In the lab, HgO (Imm2) at ambient pressure shows a volume of 16.13 Å³/atom (diffraction).
Task: estimate the AM05 result for NaCl-type mercury oxide (P = 8 GPa).
Answer: atomic volume 13.5 Å^3/atom

Task: estimate the DFT-PBEsol result for tetragonal Ga3BiTe2 (gallium bismuth telluride) (I4/mmm, No. 139).
Answer: atomic volume 24.8 Å^3/atom

Task: estimate the PBEsol+SOC result for monoclinic Cu-Al compound Cu2Al9 (P21/c, No. 14).
Answer: density of states N(E) averaged over approximately E_F ± 0.4 eV 0.343 states/eV per atom

Task: estimate the PET-OMat-S (machine-learned potential) result for tetragonal Ca2Pt4AgSb3 (calcium platinum silver antimonide) (P-4m2, No. 115).
Answer: formation energy -0.64 eV per atom